Task: estimate the DFT-r2SCAN result for Hf2TaNbTi4O16 (space group Imm2) (remark: doubtful: it includes the strain energy of another functional's geometry).
Answer: heat of formation -3.31 eV atom⁻¹

Task: estimate the WC result for SrCaPt3O8 (space group R3m).
Answer: heat of formation -1.52 eV atom⁻¹

Q: What does DFT-PBEsol give for RuMo₃Si₈ (space group Cmmm)?
A: The heat of formation is -0.25 eV atom⁻¹.

Q: What does DFT-PBEsol give for TiMoSi₄ (space group F222) (remark: doubtful: it includes the strain energy of another functional's geometry)?
A: The heat of formation is -0.61 eV atom⁻¹.

Task: estimate the DFT-PBE result for CdCuAl₄O₈ (space group F4̄3m) (remark: doubtful: it includes the strain energy of another functional's geometry).
Answer: heat of formation -2.42 eV atom⁻¹

Task: estimate the WC result for WGeSi (space group I4mm) (remark: doubtful: it includes the strain energy of another functional's geometry).
Answer: heat of formation -0.16 eV atom⁻¹

Q: What does MACE-MPA-0 (machine-learned potential) give for ordered MgS₀.₈Te₀.₂ (space group R3̄m)?
A: The heat of formation is -1.26 eV atom⁻¹.

Task: estimate the PET-OMat-S (machine-learned potential) result for CdMnSeTe (space group R3m) (remark: not the ground state).
Answer: heat of formation -0.38 eV atom⁻¹

Q: What does DFT-r2SCAN give for Ga3AlIn2N6 (space group P31m) (remark: doubtful: it includes the strain energy of another functional's geometry)?
A: The heat of formation is -0.59 eV atom⁻¹.

Task: estimate the PET-MAD-S 1.6+D3(BJ) (machine-learned potential) result for a two-dimensional (2D) nanosheet of ordered BiBr₀.₅ICl₁.₅.
Answer: heat of formation -0.97 eV atom⁻¹

Q: What does MACE-MPA-0 (machine-learned potential) give for a two-dimensional (2D) nanosheet of 1T-CoTe₂ (1 layer) (remark: doubtful: it includes the strain energy of another functional's geometry)?
A: The heat of formation is -0.16 eV atom⁻¹.

Task: estimate the DFT (LDA) result for Ta₂S₅ (space group C2/m) (remark: doubtful: it includes the strain energy of another functional's geometry).
Answer: heat of formation -0.96 eV atom⁻¹

Q: What does DFT-PBE give for MoP₄ (space group C2/c)?
A: The heat of formation is -0.36 eV atom⁻¹.

Task: estimate the DFT-PBE result for Zr₃CN₂ (space group Immm) (remark: doubtful: it includes the strain energy of another functional's geometry).
Answer: heat of formation -1.52 eV atom⁻¹

Q: What does PBEsol+D3 give for a two-dimensional (2D) nanosheet of ordered In₀.₅Ga₀.₅Se (space group P3m1) (1 layer) (remark: doubtful: it includes the strain energy of another functional's geometry)?
A: The heat of formation is -0.44 eV atom⁻¹.

Task: estimate the MS2 result for NaHTeO₄ (space group P2₁/c) (remark: doubtful: it includes the strain energy of another functional's geometry).
Answer: heat of formation -1.20 eV atom⁻¹

Task: estimate the DFT-PBE result for ordered WGe₀.₄Si₁.₆ (space group C2/m).
Answer: heat of formation -0.24 eV atom⁻¹

Task: estimate the DFT-PBEsol result for RuCoSi₂ (space group P2₁).
Answer: heat of formation -0.64 eV atom⁻¹

Q: What does rSCAN give for LaYAl₂O₆ (space group R32) (remark: doubtful: it includes the strain energy of another functional's geometry)?
A: The heat of formation is -3.59 eV atom⁻¹.

Task: estimate the DFT-PBEsol result for CaGa₂ (space group P6₃/mmc).
Answer: heat of formation -0.56 eV atom⁻¹
In the lab, CaGa2 (P63/mmc) shows a formation enthalpy of -116 kJ/mol (give or take 0.05, at 298 K, by liquid-gallium solution calorimetry).

Task: estimate the PBE+D3(BJ) result for ordered In₀.₅Ga₀.₅Se₀.₅Te₀.₅ (space group Cm).
Answer: heat of formation -0.38 eV atom⁻¹

Task: estimate the DFT (LDA) result for LiMnAs (space group P4/nmm) (remark: not the ground state; doubtful: it includes the strain energy of another functional's geometry).
Answer: heat of formation -0.27 eV atom⁻¹

Q: What does DFT-r2SCAN give for Ga₂Al₃InP₄As₂ (space group Cm)?
A: The heat of formation is -0.57 eV atom⁻¹.

Task: estimate the DFT-PBEsol result for Ge₂N₂O (space group Cmc2₁) (remark: doubtful: it includes the strain energy of another functional's geometry).
Answer: heat of formation -0.59 eV atom⁻¹

Task: estimate the optB88-vdW result for CoNiSi₄ (space group C2/m) (remark: doubtful: it includes the strain energy of another functional's geometry).
Answer: heat of formation -0.34 eV atom⁻¹

Task: estimate the DFT (LDA) result for a two-dimensional (2D) nanosheet of ordered HfNCl₀.₅Br₀.₅ (space group R3m) (1 layer).
Answer: heat of formation -2.33 eV atom⁻¹

Task: estimate the r²SCAN+D3(BJ) result for ordered InTe₀.₅Se₀.₅ (space group R3m).
Answer: heat of formation -0.54 eV atom⁻¹

Q: What does PET-MAD-S 1.6 (machine-learned potential) give for 1T-HfS₂ (space group P3̄m1) (remark: doubtful: it includes the strain energy of another functional's geometry)?
A: The heat of formation is -1.83 eV atom⁻¹.

Task: estimate the optB88-vdW result for orthorhombic Ca₂Sn (remark: doubtful: it includes the strain energy of another functional's geometry).
Answer: heat of formation -0.68 eV atom⁻¹

Q: What does rev-vdW-DF2 give for HfZrTaSe₆ (space group P312) (remark: doubtful: it includes the strain energy of another functional's geometry)?
A: The heat of formation is -1.15 eV atom⁻¹.

Q: What does DFT-r2SCAN give for GaBAl₂As₂Sb₂ (space group Cm)?
A: The heat of formation is -0.16 eV atom⁻¹.

Task: estimate the DFT (LDA) result for a two-dimensional (2D) nanosheet of CdCl₂ (space group R3̄m) (1 layer).
Answer: heat of formation -1.31 eV atom⁻¹